compound & space group & case & method & result & lab value \\
\hline
PaPt3(0001) & No. 194 & slab: large & the study of adsorption in BEEF-vdW (on RPBE's structures) & BEEF-vdW ensemble uncertainty in the H adsorption energy 0.11 eV; BEEF-vdW ensemble uncertainty in the S adsorption energy 0.25 eV; BEEF-vdW ensemble standard deviation of E_ads(H) − E_ads(S) 0.21 eV & - \\
CuZn2GaTe4 & I-42m & - & r²SCAN+rVV10 & magnetic moment per atom 0.0 Bohr magnetons per atom & - \\
CuAlSnS4(110) & No. 91 & - & r2SCAN & ionisation energy 5.5 eV & - \\
CaNiGe2(110) & No. 63 & slab: large & r2SCAN & ΔE_H* (r2SCAN) -0.06 eV; ΔE_S* (r2SCAN) -1.752 eV; difference in adsorption energies (H minus S) at the r²SCAN level 1.69 eV & - \\
Ca4In2O & No. 141 & - & r²SCAN+rVV10 & incompressibility 50 GPa & - \\
NaIrB & Fmmm & (001) surface & r2SCAN & WF 2.5 eV & - \\
Mg3Bi4Sb2(001) & No. 2 & - & r²SCAN+rVV10 & specific surface energy 0.6 J/m^2 & - \\
InTe & No. 194 & - & HSE06 & computed direct band gap 1.08 eV; computed band gap with SOC 0.90 eV & InTe (P63/mmc): band gap = 2.1 eV (film, 1 layer, scanning tunnelling spectroscopy) \\